Simulation summary

With RPBE, we obtain for 2H-WSe$_{2}$ (remark: it relaxed far from the starting structure) a highest Γ phonon frequency (with NAC) of 294 cm^-1. As measured, La3Se4 (I-43d) has a Debye temperature of 195 K (calorimetric). Calculations on La3Se4 (I-43d) with PBE+D3 yield a sound velocity, longitudinal of 4.11 km s⁻¹, a transverse speed of sound of 2.17 km s⁻¹ and a Debye temperature of 245 K. With rev-vdW-DF2, we obtain for monoclinic WO$_{2}$ (P2$_{1}$/c) a magnetic moment per atom of 0.00 μB per atom. When SnSe (Fm-3m) is measured, the volume is 27.27 Å³/atom (diffraction). With HSEsol, we obtain for alpha-SnSe (Pnma) a cell volume per atom of 26.2 Å3/atom.